{"formula": "hexagonal Sb2Te", "sg": "P-3m1", "case": "+0.75% biaxial strain in the (10-10) plane", "xc": "r2SCAN+D3(BJ)", "atomic volume [A^3/atom]": 32.0}
{"formula": "HfSiC2", "sg": "Pmc21", "case": "-1.2% biaxial strain in the (001) plane", "xc": "AM05", "remark": "doubtful: the k-points may have missed a band edge, or a crossing of bands", "calculated band-gap energy [eV]": 0.19}
{"formula": "ordered Mg0.5Hg0.5Te", "sg": "R3m", "xc": "DFT-HSE06", "calculated band-gap energy [eV]": 0.99}
{"formula": "BaSrAl2Ga2O8", "sg": "P-3", "xc": "DD-RSH-CAM", "calculated band-gap energy [eV]": 7.50}
{"formula": "RbLiF2", "sg": "Cmcm", "xc": "DFT-HSE06", "atomic volume [A^3/atom]": 15.5, "expt.": "RbLiF2 (C2/c): volume 15.92 Å³/atom (diffraction)"}
{"formula": "SrCu2", "sg": "P6/mmm", "xc": "DFT-HSE06", "lowest ω_opt(Γ) (< 0 if imaginary) [1/cm]": 112.8}
{"formula": "copper molybdate-III", "case": "(010) plane strained biaxially by -4.5%", "xc": "PET-OMat-S (machine-learned potential)", "remark": "not the ground state", "atomic volume [A^3/atom]": 11.1, "expt.": "unstrained CuMoO4 (P-1): volume 11.13 Å³/atom (diffraction)"}
{"formula": "Cs2Hg3Zr2S8", "sg": "P-1", "xc": "DFT-PBEsol", "lowest ω_opt(Γ) (< 0 if imaginary) [1/cm]": 22.09, "orientationally averaged electronic relative permittivity ε_r,∞": 5.730, "n_avg (long-wavelength limit, mean over directions)": 2.394}
{"formula": "HfGeP", "sg": "P4/nmm", "xc": "N12", "formation energy per atom [eV per atom]": -0.85}
{"formula": "CS14", "sg": "R-3m", "case": "at 3 gigapascals", "xc": "r2SCAN+D3(BJ)", "calculated E_g (direct) [eV]": 2.543}
{"formula": "Ba2GeTe5", "sg": "Cm", "xc": "PET-OMat-S (machine-learned potential)", "formation energy per atom [eV per atom]": -0.88}
{"formula": "Hg3Zn2Se2Te3", "sg": "Imm2", "xc": "Stillinger-Weber (force field)", "arithmetic mean of the Voigt and Reuss shear moduli [GPa]": 16.18, "Young's modulus (Voigt–Reuss–Hill average) [GPa]": 43.70, "Poisson's ratio ν_H in the Hill approximation": 0.351, "longitudinal wave speed c_L in a polycrystal [km s⁻¹]": 3.103, "isotropic aggregate V_S [km s⁻¹]": 1.488, "θ_D^el [K]": 162.3}
{"formula": "hcp calcium", "xc": "TPSS", "mean Fermi velocity ⟨v_F⟩ [10⁵ m/s]": 3.711}
{"formula": "Cu3Cd", "sg": "Pm-3m", "xc": "DFT-r2SCAN", "remark": "doubtful", "mean Fermi velocity ⟨v_F⟩ [10⁵ m/s]": 11.62}
{"formula": "Hf2TiPt9", "sg": "P-3m1", "xc": "MACE-MPA-0 (machine-learned potential)", "atomic volume [A^3/atom]": 16.0}
{"formula": "Er2In2S", "sg": "R-3m", "xc": "DFT-HSE06", "total magnetic moment per atom [μB/atom]": 0.85}
{"formula": "KLuO2", "sg": "P6_3/mmc", "xc": "optPBE-vdW", "bulk modulus K [GPa]": 91}
{"formula": "PbCdS2", "sg": "C2/m", "xc": "r2SCAN+rVV10", "highest Gamma-point phonon wavenumber of the calculated cell [1/cm]": 261.6}
{"formula": "Ag2CuAl3", "sg": "Pm", "xc": "EAM (force field)", "remark": "doubtful: it relaxed to a cell whose proportions differ from the given one's by over 8%", "arithmetic mean of the Voigt and Reuss shear moduli [GPa]": 36.63, "Young's modulus (Voigt–Reuss–Hill average) [GPa]": 99.53, "Poisson's ratio ν_H in the Hill approximation": 0.359, "longitudinal wave speed c_L in a polycrystal [km s⁻¹]": 5.161, "isotropic aggregate V_S [km s⁻¹]": 2.424, "θ_D^el [K]": 322.4}
{"formula": "Sr2Cu2In", "sg": "Immm", "xc": "DFT-r2SCAN", "formation energy per atom [eV per atom]": -0.22}
{"formula": "Si6CSn2Ge3", "sg": "C2", "xc": "SCAN", "remark": "doubtful: the gap is so narrow that the bands may be crossed or inverted", "calculated E_g (direct) [eV]": 0.100}
{"formula": "ScPdPtZn", "sg": "F-43m", "xc": "DFT (LDA)", "remark": "without LO-TO splitting", "highest Γ-point phonon frequency [1/cm]": 259}
{"formula": "Rb2AuBr3Cl", "sg": "Amm2", "xc": "MACE-MPA-0 (machine-learned potential)", "remark": "without LO-TO splitting", "highest Γ-point phonon frequency [1/cm]": 201}
{"formula": "La2CuAuZn4Sn2", "sg": "Amm2", "xc": "PET-OMAD-S (machine-learned potential)", "atomic volume [A^3/atom]": 20.7}